HSEsol run on cubic Laves phase LaRu2 finished: average volume per atom = 18.4 Å³ per atom [experiment: volume 19.05 Å³/atom (diffraction)]
HSE06+D3 run on rock-salt lanthanum monotelluride (space group No. 225) finished: lattice parameter a = 6.339 Å [experiment: a = 6.429 Å (NaCl type)]
DFT-LDA run on L12 FeNi3 (space group No. 221) finished: average volume per atom = 10.2 Å³ per atom [experiment: volume 11.14 Å³/atom (diffraction)]
RPBE run on antifluorite Mg2Sn (space group Fm-3m) finished: elastic stiffness constant C33 = 68.8 GPa, elastic stiffness constant C44 = 30.3 GPa, elastic stiffness constant C66 = 30.3 GPa [experiment: C44 36.6 GPa]
r2SCAN+rVV10 run on ZnWO4 (space group P2/c) finished: cohesive energy = 5.76 eV/atom
BEEF-vdW run on orthorhombic nickel niobate (space group No. 60) finished: average volume per atom = 11.6 Å³ per atom [experiment: volume 11.16 Å³/atom (diffraction)]
MS2 run on orthorhombic ErBiW2O9 (space group No. 62) finished: lattice parameter a = 31.857 Å, lattice constant b = 5.618 Å, c-axis lattice parameter = 3.917 Å [experiment: a = 32.112, b = 5.64, c = 3.958 Å (293 K, diffraction, on the paper's own axes)]
MS2 run on joegoldsteinite (manganese thiochromite) finished: lattice parameter a = 10.078 Å [experiment: a = 10.11 Å (diffraction)]
r2SCAN+rVV10 run on rhombohedral barium chromate(V) (space group No. 166) finished: formation energy from the elements = -2.78 eV/atom
DFT (PBEsol) run on cubic Laves phase NdIr2 finished: average volume per atom = 18.2 Å³ per atom [experiment: volume 18.33 Å³/atom (diffraction)]
r2SCAN+D3 run on manganese aluminum oxide spinel (remark: D3 may have made this false) finished: lattice parameter a = 8.170 Å [experiment: a = 8.258 Å (galaxite, spinel, 298 K, X-ray diffraction)]
r2SCAN0 run on monoclinic Ba(IO3)2·H2O (space group No. 15) finished: lattice parameter a = 13.150 Å, lattice constant b = 8.018 Å, c-axis lattice parameter = 8.958 Å, interaxial angle β = 131.24 ° [experiment: b = 7.981 Å (single crystal, 295 K, single-crystal X-ray diffraction, on the paper's own axes)]